r2SCAN+SOC gives TaNbCo4Al6 in I4/mmm (+0.5% biaxial strain in the (100) plane) a cell volume per atom of 13.1 Å³/atom.
PET-OMAD-S (machine-learned potential) gives MoRh6Si in P4/mmm a cell volume per atom of 13.4 Å³/atom.
PET-OMat-S (machine-learned potential) predicts that Na2Mg2AsSb in P4mm has a cell volume per atom of 25.7 Å³/atom.
AM05 gives Ti2V3Pd in R-3m a cell volume per atom of 14.6 Å³/atom.
HSE06 gives CaZn2N2 in P-3m1 a cell volume per atom of 12.4 Å³/atom.
HISS predicts that AgHg2GaO4 in I-42m has a cell volume per atom of 15.3 Å³/atom.
SevenNet-l3i5+D3(BJ) (machine-learned potential) predicts that Pb2HfTiO6 in Imm2 (at 12 GPa) has a cell volume per atom of 13.0 Å³/atom.
r2SCAN predicts that InB2P3 in P3m1 has a cell volume per atom of 16.0 Å³/atom.
optB88-vdW predicts that MgPb2SSe2 in P-3m1 has a cell volume per atom of 26.3 Å³/atom.
PBEsol gives Zr3Nb3Ir2 in Pmm2 a cell volume per atom of 17.8 Å³/atom.
HSE12s predicts that Pt2CuB in Imma has a cell volume per atom of 12.8 Å³/atom.
PBEsol predicts that Ca2MgSe3 in Immm has a cell volume per atom of 23.7 Å³/atom.
PBEsol predicts that Ni3Sn in I4/mmm (-1% biaxial strain in the (110) plane) has a cell volume per atom of 12.3 Å³/atom. In experiments on unstrained Ni3Sn (Fm-3m), the volume is 13.37 Å³/atom (diffraction).
r2SCAN gives CsKCd2AsP in C2/m a cell volume per atom of 31.3 Å³/atom.
SCAN+rVV10 predicts that scandium monotelluride in P4/nmm has a cell volume per atom of 25.1 Å³/atom. Experiment gives ScTe (P63/mmc) a volume of 24.71 Å³/atom (293 K, diffraction).
r2SCAN predicts that SnPb3Ge2Si2 in C2 has a cell volume per atom of 29.7 Å³/atom.
PBEsol gives Ni2Fe3 in Immm a cell volume per atom of 10.9 Å³/atom.
BEEF-vdW predicts that Pb2CdSnTe4 in P2/m has a cell volume per atom of 34.1 Å³/atom.
r2SCAN+rVV10 gives Co2CuIn in P4/mmm a cell volume per atom of 13.4 Å³/atom.
mBEEF gives Ba8Ge2AsP in I4/mmm a cell volume per atom of 41.1 Å³/atom.
r2SCAN gives CsLiMnTe2 in I-4m2 (+1.6% biaxial strain in the (001) plane) (remark: not the ground state) a cell volume per atom of 33.7 Å³/atom.
PBEsol predicts that YZn2Ga in Amm2 has a cell volume per atom of 17.7 Å³/atom.
HSE06 gives LiAl3 in Cmmm a cell volume per atom of 16.4 Å³/atom.
rSCAN gives CsRbLi2I4 in Imm2 (-1% biaxial strain in the (100) plane) a cell volume per atom of 41.3 Å³/atom.